Simulation summary

[PET-OMat-S (machine-learned potential)] HfNbO4 (P21212): average volume per atom = 12.4 Å3/atom
[PET-OMAD-S (machine-learned potential)] Sn4SSeTe2 (P2/m): average volume per atom = 27.9 Å3/atom
[r2SCAN meta-GGA] HgZnS2 (Cm), (010) plane strained biaxially by +1.5%: average volume per atom = 23.0 Å3/atom
[DFT (PBEsol)] ZrTaSi2 (Pmmm): average volume per atom = 16.4 Å3/atom
[DFT (PBEsol)] Ta2Mo2Co11Ni (Amm2), (001) plane strained biaxially by -0.75%: average volume per atom = 11.2 Å3/atom
[DFT (PBE)] AlAg (Pm-3m): average volume per atom = 16.9 Å3/atom; vs experimental value: AlAg (R-3m): volume = 17.18 Å³/atom (diffraction)
[rSCAN] Al2CoNi (P4/mmm): average volume per atom = 11.5 Å3/atom
[SevenNet-0+D3(BJ) (machine-learned potential)] CdMg2ZnS3Se (Cm), (001) plane strained biaxially by -1.2%: average volume per atom = 22.9 Å3/atom